According to SevenNet-0 (machine-learned potential), manganese germanium nitride (MnGeN2) [P3m1] (remark: not the ground state; without LO-TO splitting) has a highest-frequency Γ mode without LO–TO splitting of 551 cm-1. According to PBEsol, Cd3SeTe2 [P3m1] (P = 6 GPa) has a calculated minimum direct band gap of 0.403 eV. At the EAM (force field) level, Fe2Co3Ni3 [Fmmm] shows a lowest zone-center optical phonon frequency (negative if imaginary) of 106.8 cm-1. According to PET-OMAD-S (machine-learned potential), In3AlGa2P6 [P31m] has a VRH shear modulus G of 34.48 GPa, a Young's modulus E in the Hill approximation of 88.95 GPa, a c11 of 116.7 GPa, a c12 of 51.15 GPa, a c13 of 38.10 GPa and a c33 of 148.7 GPa. According to PET-OMAD-S (machine-learned potential), Cd2Mg6S7Se [Cm] has a VRH shear modulus G of 15.49 GPa, a Young's modulus E in the Hill approximation of 42.48 GPa, a Hill-averaged Poisson ratio of 0.371, a longitudinal acoustic velocity (polycrystalline average) of 5.038 km/s, an aggregate shear-wave velocity V_S of 2.283 km/s and a Debye temperature from elastic constants of 267.4 K. According to PBE, niobium phosphide (NbP) [I4_1md] (under uniaxial strain of -1.5% in the [001] direction) (remark: without LO-TO splitting) has a highest-frequency Γ mode without LO–TO splitting of 387 cm-1. Measurements on unstrained NbP (I41md) find a highest zone-centre phonon of 391 cm⁻¹ (single crystal, Raman at room temperature). At the MS2 level, S4SnV [Cmmm] (P = 1.5 GPa) shows an electronic density of states near the Fermi level (within about 0.2 eV) of 0.243 states/eV per atom, a spin polarization around the Fermi energy of 65.23 % and a maximum atom-resolved spin moment of 1.278 Bohr magnetons. According to r2SCAN, AuLiO [C2/c] (P = 2.5 GPa) has an a of 6.756 Å, a unit-cell edge length b of 7.408 Å, a cell parameter along the c axis of 6.336 Å, a mass per unit volume of 9.406 g cm⁻³, an average nearest-neighbor distance of 1.940 Å and an Au-site bond length averaged over the 2 nearest neighbours of 2.061 Å.